## Xe (space group P63/mmc)
HSE06+D3 results
remark: doubtful: the cell may not be fully relaxed
density: 3.029 g/cm³
mean distance to the nearest neighbour: 4.668 Å
lattice constant a: 4.668 Å
lattice constant c: 7.630 Å
shortest distance from Xe to another atom: 4.668 Å
measured: Xe (P63/mmc): a = 4.34 Å (film, 26 K); Xe (solid, Fm-3m): density 3.64 g/cm³ (130 K)

## Mg2IrO4 (space group P2/m)
HSE06 results
formation energy: -1.7 eV/atom

## LiICl2 (space group P63/mmc), under an applied pressure of 2 GPa
HSE06 results
volume: 25 Å³/atom

## Mn2CoPb3 (space group Cmmm), same cell size and shape as Mn2CoSn3
AM05 results
magnetic moment: 0.8 μB/atom

## Lu2AlSi2 (space group Immm)
PBEsol results
density of states within about 0.2 eV of the Fermi level: 0.446 states/eV per atom

## Pb4Zn3S7 (space group R3m)
PBEsol results
density: 7.027 g/cm³
mean distance to the nearest neighbour: 2.706 Å
lattice constant a: 3.867 Å
lattice constant c: 68.40 Å
mean distance from the S site to its 6 nearest neighbours: 2.772 Å

## RuCoSi (space group P4/nmm), +3% biaxial strain in the (001) plane, other dimensions held
r2SCAN results
theoretical band gap: 0.0 eV

## TiRuAl (space group Amm2), -1.5% [001] uniaxial strain
r2SCAN results
density of states within about 0.4 eV of the Fermi level: 0.951 states/eV per atom
energy relative to the unstrained cell: 2.245 meV/atom
uniaxial stress, positive in tension: -2.959 GPa

## Li4CuCl5 (space group R3m)
MACE-MPA-0 (machine-learned potential) results
volume: 21 Å³/atom

## ZrTiO4 (space group Pmmm)
LDA results
remark: doubtful
electron effective mass: 0.90 m_e

## CsRbBrI (space group P4/mmm), -1% uniaxial strain along [100]
optB88-vdW results
theoretical smallest direct gap: 3.724 eV

## CoSnF6 (space group I4/m), spins alternating (101) planes
PBEsol results
magnetic moment: 0.0 μB/atom

## SnIBr2 (space group C2/m)
rev-vdW-DF2 results
volume: 42 Å³/atom

## Ca2BiInS5 (space group Cmc21), under an applied pressure of 6 GPa
r2SCAN results
electron effective mass: 0.31 m_e

## Eu2CN2Cl2 (space group C2/m)
PBEsol results
magnetic moment: 2.0 μB/atom

## Sr3MoO6 (space group C2/m), -0.75% [010] uniaxial strain
PBEsol results
energy relative to the unstrained cell: 0.349 meV/atom
uniaxial stress, positive in tension: -0.902 GPa